crystal, space group, system, expt., method, remark, result
GaCu2ScO4, P-3m1, at 12 GPa, -, PBEsol, without LO-TO splitting, highest zone-center phonon 806 cm⁻¹
Ag, -, -, "shear modulus 30.3 GPa (fcc), Young's modulus 75.8 GPa (fcc), C11 124 GPa (single crystal, 300 K), C12 89.7 GPa (fcc, single crystal, 298 K), C44 46 GPa (fcc, single crystal), Poisson's ratio 0.38 (bulk)", GFN1-xTB (tight binding), -, shear modulus (Hill average) 23.56 GPa; Young's modulus (Hill average) 66.05 GPa; elastic constant C11 132.0 GPa; elastic constant C12 102.4 GPa; elastic constant C44 32.13 GPa; Poisson's ratio (Hill average) 0.402
SnSi11, P3m1, -, -, GFN1-xTB (tight binding), doubtful: the gap is so narrow that the bands may be crossed or inverted, calculated smallest direct gap 0.605 eV
Ga5AlAs5Sb, P3m1, -, -, r2SCAN, -, shear modulus (Hill average) 43.56 GPa; Young's modulus (Hill average) 107.8 GPa; elastic constant C11 132.4 GPa; elastic constant C12 42.85 GPa; elastic constant C13 27.35 GPa; elastic constant C33 157.0 GPa
AgCu5Sn2, Pmm2, +1.6% biaxial strain in the (001) plane, -, r2SCAN, -, volume 15.1 Å³ per atom
SnSi3O8, P2/m, -, -, rigid-ion Morse (force field), -, volume 9.2 Å³ per atom
Zr2CaBaO6, Cmmm, -, -, PET-OMAD-S (machine-learned potential), -, volume 13.9 Å³ per atom
K2Te, Fm-3m, +1% biaxial strain in the (110) plane, -, GW (G₀W₀@LDA), -, calculated smallest direct gap 3.463 eV
magnesite (MgCO3), R-3c, +3% biaxial strain in the (11-20) plane, -, MACE-MPA-0 (machine-learned potential), -, "energy relative to the unstrained cell 10.35 meV/atom; mean in-plane stress, positive in tension 5.333 GPa"
Cs2S3, Cmc21, +5.4% shear strain between [010] and [001], -, HSE06@PBE, -, calculated smallest direct gap 2.445 eV
BeNaRbF4, P63, -, -, HSE06@PBE, -, calculated smallest direct gap 8.535 eV
TaBiSr2O6, P4/mmm, at 12 GPa, -, PBE, -, lattice constant a 4.164 Å; lattice constant c 8.318 Å; density 7.612 g/cm³; mean distance to the nearest neighbour 2.199 Å; shortest distance from Bi to its first shell of neighbours 2.082 Å; longest distance from Bi to its first shell of neighbours 2.250 Å